monoclinic Ca2Fe2N3 (C2/m) / r²SCAN / shear modulus 56 GPa / Young's modulus 144 GPa
orthorhombic Zr3O4 (Pmm2) / r²SCAN / density 6.64 g/cm³ / cohesive energy 7.25 eV/atom / states at Fermi level 0.061 per eV per atom
monoclinic Hf5TaC6 (C2/m) / r²SCAN / volume 12.2 Å³/atom
triclinic TlRh5S8 (P-1), temperature: 600, bands: hse06, doping: 19 / Boltzmann transport at a constant relaxation time (r2SCAN's bands fitted to HSE06's, with spin-orbit coupling) / Seebeck coefficient with 10¹⁹ electrons per cm³ at 600 K from the bands alone -417 μV/K / conductivity mass with 10¹⁹ electrons per cm³ at 600 K 0.81 mₑ / complexity factor with 10¹⁹ electrons per cm³ at 600 K 2.0 / peak power factor with electrons at 600 K for 10 fs 18.2 μW/(cm K²) / peak power factor with electrons at 600 K for 10 fs along the best axis 20.3 μW/(cm K²) / ratio of the best axis's peak power factor with electrons at 600 K to the worst axis's at that doping 1.4
monoclinic CoSbTe (P2/m) / r²SCAN / bulk modulus 96 GPa
rhombohedral Mg2Rh3Sb (R-3m) / GGA-PBEsol / volume 17.1 Å³/atom
TeO2 (P3221) / HSE / theoretical least direct gap 2.39 eV [observed: TeO2 (alpha-TeO2 (paratellurite), P41212): smallest direct gap = 3.79 eV (powder, diffuse reflectance spectroscopy)]
tetragonal Pd6Zn5 (I4/mmm) / r²SCAN / shear modulus 56 GPa / Young's modulus 151 GPa
tetragonal Ti4TaN5 (I4/m) / r²SCAN / density 7.55 g/cm³ / energy above competing phases 46 meV/atom / cohesive energy 6.84 eV/atom / states at Fermi level 0.40 per eV per atom
Sn2S3 (R-3m) / r2SCAN+rVV10 / density 4.80 g/cm³ / energy above competing phases 75 meV/atom / cohesive energy 3.68 eV/atom / states at Fermi level 0.23 per eV per atom [observed: Sn2S3 (ottemannite, Pnma): density = 4.806 g/cm³ (calculated from X-ray cell)]
CsReO4 (Pnma) / r2SCAN+rVV10 / volume 19.4 Å³/atom
tetragonal Ho4Sb3 (I4/mmm) / isotropic Eliashberg theory in r2SCAN / superconducting temperature by isotropic Eliashberg theory in r2SCAN 0.2 K
Li4ThTe4 (P-3m1) / r2SCAN+D4 / bulk modulus 16 GPa
NbVTe2Cl6O2F8 (Cm) / r2SCAN+rVV10 / volume 18.9 Å³/atom
monoclinic Cu3Ta7O19 (P2_1/m), temperature: 300 / r2SCAN+U / share of the heat-carrying phonons' scattering that is by four-phonon collisions at 300 K by the Boltzmann equation in r2SCAN+U 16.9 % / free path beyond which half of the heat is carried at 300 K by the Boltzmann equation in r2SCAN+U 3.0 nm
rhombohedral MoO3 (molybdenum(VI) oxide) (R3c) / r2SCAN+U, an upper bound / depth of the polar well 86.6 meV per atom / barrier to reversing the polarisation 86.6 meV per atom